Computed values

When rhombohedral Mg2Zn2S3Te (R3m, No. 160) ((0001) biaxial strain, ε = -0.75%) is calculated with SevenNet-l3i5 (machine-learned potential), the V/N is 23.7 A^3/atom. When tetragonal AlLaCu (P4/nmm, No. 129) is calculated with optB88-vdW, the V/N is 21.3 A^3/atom. When ScAu4 (I4/m) (+1.6% uniaxial strain along [110]) is calculated with PET-OMat-S (machine-learned potential), the V/N is 18.2 A^3/atom. When tetragonal Au3SnBi2 (I4/mmm, No. 139) is calculated with HSE12s, the V/N is 24.8 A^3/atom. We ran DFT-r2SCAN on cubic BaRuIn3 (Pm-3m, No. 221) and found that its V/N is 27.9 A^3/atom. When orthorhombic Si2N2O (Cmc21, No. 36) (uniaxial [001] strain of -0.5%) is calculated with PET-OMat-S (machine-learned potential), the V/N is 12.1 A^3/atom. Measurements on unstrained Si2N2O (Cmc21) find a volume of 11.81 Å³/atom (diffraction). We ran DFT-r2SCAN on tetragonal Ga2Se3 (I41md, No. 109) ((001) biaxial strain, ε = -1.2%) and found that its V/N is 27.6 A^3/atom. In the lab, unstrained Ga2Se3 (Cc) shows a volume of 24.56 Å³/atom (diffraction). When SrMgO2 (P3121) is calculated with DFT-r2SCAN, the V/N is 15.3 A^3/atom. When tetragonal IrAlO4 (I41md, No. 109) is calculated with DFT (LDA), the V/N is 9.5 A^3/atom. When SrPdAg4 (P-6m2) is calculated with SCAN+rVV10, the V/N is 20.3 A^3/atom. We ran DFT-r2SCAN on Ti3NbCN3 (R3m) and found that its V/N is 10.0 A^3/atom. We ran HISS on hexagonal Zr2N2Se (P63/mmc, No. 194) and found that its V/N is 15.1 A^3/atom. When orthorhombic Na3HF2 (Immm, No. 71) is calculated with DFT-PBEsol, the V/N is 12.8 A^3/atom. When cubic Ti3Ag (Pm-3n, No. 223) is calculated with HISS, the V/N is 16.6 A^3/atom. When Ti3Ag (P4/mmm) is measured, the volume is 17.31 Å³/atom (diffraction). When orthorhombic LaAuTe2 (Pnnm, No. 58) is calculated with DFT-PBEsol, the V/N is 32.9 A^3/atom. We ran DFT-PBEsol on Ta3Ni2 (I4/mmm) (remark: doubtful: it relaxed to a cell whose proportions differ from the given one's by over 8%) and found that its V/N is 14.8 A^3/atom. When rhombohedral VMo2CrO6 (R3, No. 146) is calculated with DFT-PBEsol, the V/N is 9.6 A^3/atom. When tetragonal YNiHgGe2 (I-4m2, No. 119) is calculated with SevenNet-l3i5 (machine-learned potential), the V/N is 19.3 A^3/atom. When LaAuZn2Ge (I4mm) is calculated with vdW-DF-C09, the V/N is 19.7 A^3/atom. When orthorhombic ZnCd3Se2Te2 (Amm2, No. 38) is calculated with DFT-r2SCAN, the V/N is 30.3 A^3/atom. When trigonal H2AsPZrO6 (P3m1, No. 156) is calculated with rVV10, the V/N is 13.3 A^3/atom. We ran DFT-r2SCAN on CaFe2O4-type SrIn2O4 ((001) biaxial strain, ε = +1.6%) and found that its V/N is 13.5 A^3/atom. Experimentally, unstrained SrIn2O4 (Pnma) has a volume of 13.10 Å³/atom (diffraction). When Ti3GaC (Pm-3m) is calculated with DFT-r2SCAN, the V/N is 14.3 A^3/atom. When trigonal Pb4Zn2S3Se3 (P3m1, No. 156) is calculated with DFT-r2SCAN, the V/N is 30.5 A^3/atom. When tetragonal Y3Sc2InN6 (P4/mmm, No. 123) is calculated with DFT-PBEsol, the V/N is 13.1 A^3/atom. When tetragonal MgRhN (P4/mmm, No. 123) is calculated with MS-PBEl, the V/N is 12.4 A^3/atom. When tetragonal RbMgSb (P4/nmm, No. 129) (external pressure of 1 GPa) is calculated with DFT-r2SCAN, the V/N is 32.8 A^3/atom. When rutile GeO2 is calculated with r²SCAN0, the V/N is 9.1 A^3/atom. In experiments on GeO2 (P42/mnm), the volume is 9.23 Å³/atom (diffraction). When orthorhombic TiNiGe (Pnma, No. 62) ((001) biaxial strain, ε = -0.75%) is calculated with PET-OMat-S+D3(BJ) (machine-learned potential), the V/N is 13.3 A^3/atom. We ran GFN1-xTB (tight binding) on tetragonal ordered AlP0.8As0.2 (I-4m2, No. 119) (external pressure of 2 GPa) and found that its V/N is 20.9 A^3/atom. When cubic InSnAs (F-43m, No. 216) is calculated with DFT-PBEsol, the V/N is 27.7 A^3/atom. We ran MACE-MPA-0+D3(BJ) (machine-learned potential) on tetragonal MgIn2SnAs4 (I-42m, No. 121) (external pressure of 2 GPa) and found that its V/N is 27.2 A^3/atom.